Simulation summary

- MgZnO2 (P3m1), (11-20) surface, 6.6 Å film: GGA-PBEsol EA 3.77 eV
- wurtzite InSb (P63mc), (11-20) surface, 6.9 Å film: HSE03 ionization potential (IP) 5.21 eV [experiment: InSb (F-43m): ionisation energy 4.77 eV (photothreshold)]
- BiSbAsPO8 (Pm): r²SCAN+D4 ΔEf -1.75 eV/atom
- CaBe2P2 (C2/m): GGA-PBE (remark: doubtful) average high-frequency dielectric constant 9.592, long-wavelength index of refraction (isotropic average) 3.097
- α-Ga₂O₃, (0001) surface plane, thickness t = 11.2 Å: GGA-PBEsol ionization potential (IP) 6.92 eV
- In₂Ga₂As₃Sb (R3m, No. 160), (112̄0) surface plane, thickness t = 8.5 Å: GGA-PBEsol EA 3.94 eV
- rhombohedral Bi, (112̄0) surface plane, thickness t = 9.2 Å: GGA-PBEsol (remark: doubtful: it includes the strain energy of another functional's geometry) surface energy per unit area 0.46 J/m2 [experiment: Bi (phase not stated): mean surface energy 0.5 J/m² (513 K)]
- NaSbTe₂ (P3m1, No. 156), (112̄0) surface plane, thickness t = 15.6 Å: r²SCAN (remark: doubtful: the cells may differ in a second way, such as a distortion that only some of them made, so their differences needn't come from the stated change) EA 4.17 eV
- InGaPAs (Pm, No. 6), (010) surface plane, thickness t = 14.2 Å: GGA-PBEsol surface energy per unit area 0.64 J/m2
- cuprite Cu₂O, (111) surface plane, thickness t = 7.3 Å: HSE03 EA 3.91 eV [experiment: Cu2O (cuprite, Pn-3m): electron affinity 3.2 eV]
- NbV₃O₈ (Cmmm, No. 65), neutral vacant vanadium site (site 1 of 2), 24-atom simulation cell: GGA-PBEsol mean density of states in a window of roughly ±0.4 eV centred on EF 0.355 states/eV per atom, spin polarisation near the Fermi level 63.70 %, cell spin magnetic moment 2.986 Bohr magnetons, maximum local spin moment 1.112 Bohr magnetons
- GaSe (P6̄m2, No. 187): r²SCAN+D3(BJ) calculated band gap 1.26 eV [experiment: band gap 2.03 eV (300 K, quoted from Bube 1960)]
- AlInSb2 (P-4m2): B3LYP calculated band gap 1.92 eV
- Mo₂SiGe (P2₁, No. 4), (100) surface plane, thickness t = 9.9 Å: GGA-PBE calculated band gap 0.00 eV
- BiSb₃Se₄Te₂ (Pm, No. 6), two-dimensional crystal, layer count 1: SCAN electron effective mass 0.11 m₀
- CsRbCl₂ (P4/mmm, No. 123): GGA-PBEsol length of lattice vector a 4.760 Å, c-axis lattice parameter 6.731 Å
- Ga₅Al₃As₈ (P3m1, No. 156), Ge substituting for Ga (site 5 of 5), site fraction 1/15: PBE+D3 (remark: doubtful: it includes the strain energy of another functional's geometry) substitutional energy 1.11 eV
- Zr2CAl MAX phase (P63/mmc), (10-10) surface, 5.7 Å film: GGA-PBE mean density of states in a window of roughly ±0.2 eV centred on EF 0.887 states/eV per atom
- Hf₂ZrSe₂S₃Te, two-dimensional crystal: GGA-PBE EA 4.98 eV
- cubic Ti₃Sb, Pb substituting for Sb, site fraction 1/8: SCAN (remark: doubtful: it includes the strain energy of another functional's geometry) substitutional energy 0.86 eV
- Al4P3As (Pm): LDA calculated largest energy gap near the Fermi level 1.595 eV, calculated gap between the highest occupied and lowest unoccupied levels 1.595 eV
- MoW₂N₃ (R32, No. 155): PET-MAD-S 1.6 (machine-learned potential) G_Hill 128.2 GPa, E_Hill 339.9 GPa, C11 507.0 GPa, C12 199.5 GPa, C13 227.9 GPa, C33 603.3 GPa
- MgHgO₂ (P3m1, No. 156), (112̄0) surface plane, thickness t = 8.4 Å: GGA-PBE (remark: doubtful: it includes the strain energy of another functional's geometry) surface energy per unit area 0.79 J/m2
- SnSi₃O₈ (P2/m, No. 10), N substituting for O (site 4 of 4), x_N = 12.5%: PW91 cell spin magnetic moment 1 Bohr magnetons, maximum local spin moment 0.300 Bohr magnetons
- GaAlAs₂ (Cm, No. 8), neutral vacant Al site (site 1 of 3), 36-atom simulation cell, with respect to the elemental phases: GGA-PBEsol (remark: doubtful) formation energy E_f 3.71 eV
- WMoSe₃Te (P3m1, No. 156), neutral vacant Se site (site 1 of 3), 24-atom simulation cell: r²SCAN+D3(BJ) mean radial displacement of the defect's first coordination shell (positive outward) -0.073 Å, max. displacement of host atoms 0.087 Å
- ZrNiSi₂ (Pmn2₁, No. 31): MACE-MPA-0 (machine-learned potential) volume per atom 14.3 Å³ per atom
- Pb₄HfTiSn₂O₁₂ (I4mm, No. 107): MACE-MPA-0 (machine-learned potential) volume per atom 14.0 Å³ per atom
- Ge₂BiSbTe₅ (Cm, No. 8), neutral Sb antisite on the Bi site, 36-atom simulation cell: r²SCAN0 (remark: doubtful) calculated largest energy gap near the Fermi level 1.129 eV, calculated gap between the highest occupied and lowest unoccupied levels 1.129 eV
- TiAs (P6₃/mmc, No. 194), Hf substituting for Ti, site fraction 1/16: GGA-PBE length of lattice vector a 3.664 Å, c-axis lattice parameter 12.13 Å, avg. dopant–NN distance (6 neighbors) 2.662 Å, ΔV_atom/V_atom 1.026 %
- HfTiO₄ (C2/m, No. 12), (100) surface plane, thickness t = 10.3 Å: GGA-PBE mean nearest-neighbour distance 1.947 Å, film thickness (nucleus to nucleus) 8.605 Å, min. internuclear distance 1.864 Å
- CuInSSe (R3m, No. 160): r²SCAN calculated gap between the highest occupied and lowest unoccupied levels 0.000 eV